Computed values

1. In3AlSbP2As (space group Ima2), +1% biaxial strain in the (001) plane: PBE0 theoretical energy gap 1.37 eV
2. ZrTi2SnS8 (space group P2), on the lattice of ZrTi2SnSe8: MGGAC theoretical energy gap 0.69 eV
3. CeAg3Sb2 (space group P-3m1): HSE06 theoretical energy gap 0.00 eV
4. Ir7Hg (space group Fm-3m), -0.5% biaxial strain in the (111) plane: PBEsol theoretical energy gap 0.00 eV
5. WMo2S2Se2Te2 (space group P3m1): rVV10 (remark: doubtful: the smearing may have much effect on the result) theoretical energy gap 0.00 eV
6. AgCu3Au3 (space group I4mm): HSE06 theoretical energy gap 0.00 eV
7. CsH3Cd2S2O10 (space group C2/m), on the lattice of CsH3Cu2S2O10: r2SCANh theoretical energy gap 4.95 eV
8. HfPtNi4 (space group F-43m), +2.25% shear strain between [001] and [110]: r²SCAN theoretical energy gap 0.00 eV
9. MnFe3Pd (space group I4mm): r²SCAN theoretical energy gap 0.00 eV
10. KV2S2O (space group P4/mmm), +1.6% biaxial strain in the (001) plane, other dimensions held: HSE03 theoretical energy gap 0.00 eV
11. rhombohedral WS2, +0.5% uniaxial strain along [1-100]: HSE06+D3 theoretical energy gap 1.71 eV; vs measured: unstrained WS2 (3R, R3m): optical gap = 2.07 eV
12. chalcopyrite ZnSiAs2 (space group I-42d), -2.4% biaxial strain in the (110) plane: HSEsol theoretical energy gap 1.41 eV; vs measured: unstrained ZnSiAs2 (chalcopyrite, I-42d): band gap = 1.7 eV (300 K, direct)
13. Fe3Co6Ni2Pd4 (space group P1): HSE06 theoretical energy gap 0.00 eV
14. AsCl3 (space group R-3), at 1.5 GPa: evGW0@r2SCAN theoretical energy gap 6.16 eV
15. Pb3CdSe2Te2 (space group R-3m): HSE06 theoretical energy gap 1.05 eV
16. BaTiO3 (space group Amm2): vdW-DF-C09 theoretical energy gap 2.00 eV; vs measured: BaTiO3 (P4mm): band gap = 3.2 eV
17. Cd3MgS2Se2 (space group Cmmm): HSE06 theoretical energy gap 0.58 eV
18. N (space group P42/mnm): sX-LDA theoretical energy gap 8.79 eV; vs measured: N2 (Pa-3): optical gap = 8.5 eV (film, 6 K, VUV absorption)
19. MgZrIrCo (space group P42/mmc): PBEsol theoretical energy gap 0.00 eV
20. VFeCoGa (space group F-43m), +0.8% uniaxial strain along [001]: r²SCAN (remark: doubtful) theoretical energy gap 0.00 eV
21. FeCo2Ni9 (space group P4/mmm): HSEsol theoretical energy gap 0.00 eV
22. C9H9NO2 (space group P-1), -1.2% biaxial strain in the (001) plane: rVV10 theoretical energy gap 2.66 eV
23. BaCu2O2 (space group I41/amd), +2% uniaxial strain along [001]: PBEsol theoretical energy gap 1.45 eV
24. BiOF (space group R-3m): r2SCANh theoretical energy gap 4.27 eV; vs measured: BiOF (P4/nmm): band gap = 3.64 eV
25. AgCa2GaS4 (space group Pmn21): HSE06 theoretical energy gap 3.09 eV
26. Ga2InAs3 (space group Cmc21): TM theoretical energy gap 0.35 eV
27. Ca4Ni4Al (space group C2/m), -0.75% biaxial strain in the (010) plane: HSE06 theoretical energy gap 0.00 eV
28. rock salt BaS, +2.4% biaxial strain in the (111) plane: r2SCAN0 theoretical energy gap 3.94 eV; vs measured: unstrained BaS (Fm-3m): band gap = 4.0 eV
29. CdSe (space group R-3m), on the lattice of CdTe: M06-SX theoretical energy gap 1.48 eV; vs measured: unstrained CdSe (hexagonal, P63mc): band gap = 1.7 eV
30. Pd6CoPtNi4 (space group Amm2): HSE06 theoretical energy gap 0.00 eV
31. MnCoPt6 (space group P4mm): HSE06 theoretical energy gap 0.00 eV
32. PrNiSi (space group P4/nmm): r2SCAN-L (remark: 4f levels left out) theoretical energy gap 0.00 eV